| compound | symmetry | case | lab value | theory | remark | result |
|---|---|---|---|---|---|---|
| In2Ga2N3Sb | #160 | P = 16 GPa | - | DFT (r2SCAN) | - | density ρ 7.306 g/cm³; average nearest-neighbor distance 2.061 Å; shortest bond length from Ga to its first coordination sphere 1.883 Å; longest center-to-vertex distance in the Ga coordination polyhedron 1.964 Å; relative volume change -12.25 % |
| half-Heusler TiIrSb | #216 | P = 2 GPa | - | DFT (r2SCAN) | without LO-TO splitting | highest-frequency Γ mode without LO–TO splitting 235 1/cm |
| ScSeH | #187 | lattice fixed to that of ScSH | - | hybrid DFT (HSE06) | - | calculated band gap 1.3 eV |
| Pb5Te3SSe | #8 | - | - | DFT-PBEsol | doubtful | hole eff. mass (directional harmonic avg.) 0.113 mₑ |
| V8NiPd2Pt | #12 | - | - | optB88-vdW | doubtful: it includes the strain energy of another functional's geometry | E_form -0.2 eV atom⁻¹ |
| aluminum monoxycarbide | #122 | - | - | r²SCAN+D3(BJ) | - | V/N 11 Å³ per atom |
| BaCaHgF6 | #44 | - | - | hybrid DFT (HSE06) | doubtful: it includes the strain energy of another functional's geometry | E_form -3.2 eV atom⁻¹ |
| W2MoGeC4 | #156 | lattice fixed to that of W2MoSiC4 | - | PET-OMat-S (machine-learned potential) | - | wavenumber of the lowest-lying optical phonon at the Brillouin zone centre (negative if imaginary) 58.30 1/cm |
| barium disulfide | #71 | (010) in-plane biaxial strain of +3.6%, no out-of-plane cell relaxation | - | GAM | - | total energy per atom referenced to zero strain 16.58 meV/atom; average of the two in-plane principal stresses (tension taken as positive) 2.220 GPa |
| KCe2FeO6 | R-3 | - | - | DFT-PBEsol | doubtful | calculated band gap 0.2 eV |
| Cu4SnGeS6 | Cm | +3% biaxial strain in the (100) plane | - | DFT-PBEsol | - | V/N 19 Å³ per atom |
| Ni5SiAs | P4/mmm | +1% uniaxial strain along [001] | - | hybrid DFT (HSE06) | - | calculated band gap 0.0 eV |
| cadmium oxide | #186 | - | CdO (rocksalt, Fm-3m): highest zone-centre phonon = 262 cm⁻¹ (infrared measurements) | DFT-PBEsol | without LO-TO splitting | highest-frequency Γ mode without LO–TO splitting 451 1/cm |
| MgPb2Se3 | #164 | (0001) plane strained biaxially by -1.2% | - | DFT-PBEsol | - | perpendicular strain ε⊥ along the (0001) normal 1.187 % |
| LuSbI6 | #5 | (001) plane strained biaxially by +2% | - | optB88-vdW | - | total energy per atom referenced to zero strain 3.051 meV/atom; average of the two in-plane principal stresses (tension taken as positive) 0.563 GPa |
| HfCo3B | #221 | - | - | BEEF-vdW | - | wavenumber of the lowest-lying optical phonon at the Brillouin zone centre (negative if imaginary) 123.6 1/cm |
| Tl2GeSeTe | #11 | - | - | vdW-DF-cx | - | hole eff. mass (directional harmonic avg.) 0.517 mₑ |
| MgZrN2 | #166 | P = 5 GPa | - | DFT-PBEsol | - | polarization-averaged long-wavelength refractive index 2.982 |
| Ca4Fe | #221 | lattice fixed to that of Ca4Pt | - | HISS | doubtful: the run may have ended in a false, metastable or unconverged electronic or spin state; without LO-TO splitting | highest-frequency Γ mode without LO–TO splitting 237 1/cm |
| Hf2CrIn | #65 | - | - | LDA (VWN) | - | density of states N(E) averaged over approximately EF ± 0.4 eV 0.741 states/eV per atom |
| Nb3Ru6In2Ga | #71 | - | - | PET-OMAD-S (machine-learned potential) | - | V/N 15 Å³ per atom |
| zinc-blende boron nitride | - | under +1.5% shear between [110] and [001] | BN (hexagonal layered, P63/mmc): smallest direct gap = 6.36 eV (film, 300 K, photocurrent excitation spectroscopy) | DD-r²SCANH | - | calculated Eg^dir 11.37 eV |
| GaAlSe2 | P-6m2 | - | - | HSE06+D3 | - | V/N 25 Å³ per atom |
| 2H-cuprous aluminate | #194 | (10-10) plane strained biaxially by +1.6% | - | hybrid DFT (HSE06) | - | wavenumber of the lowest-lying optical phonon at the Brillouin zone centre (negative if imaginary) 78.73 1/cm |
| Mg3ZnO4 | #12 | (100) plane strained biaxially by -1.5% | - | HSEsol | - | calculated band gap 5.2 eV |
| CsRbLa2O4 | #187 | - | - | DFT (r2SCAN) | - | conduction-band effective mass 0.64 mₑ |
| In3GaP3As | R3m | - | - | r²SCAN+D3(BJ)-ATM | - | calculated band gap 0.5 eV |
| ZrVSi | P4/nmm | - | - | DFT (r2SCAN) | - | ρλ figure of merit for c-axis transport 32.48 10⁻¹⁶ Ω m² |
| ZrTa2C3 | #71 | - | - | WC | - | density of states N(E) averaged over approximately EF ± 0.2 eV 0.288 states/eV per atom |
| Hf2CrN3 | Immm | +1.5% biaxial strain in the (001) plane, other dimensions held | - | DFT (r2SCAN) | without LO-TO splitting | highest-frequency Γ mode without LO–TO splitting 618 1/cm |
| Ca2CdCuGa6 | #21 | - | - | hybrid DFT (HSE06) | - | V/N 20 Å³ per atom |
| CuBS2 | I-42d | - | - | PET-OMAD-S (machine-learned potential) | - | G_Hill 63.52 GPa; E_Hill 162.3 GPa; single-crystal elastic constant C11 183.8 GPa; single-crystal elastic constant C12 95.11 GPa; single-crystal elastic constant C13 92.55 GPa; single-crystal elastic constant C33 169.2 GPa |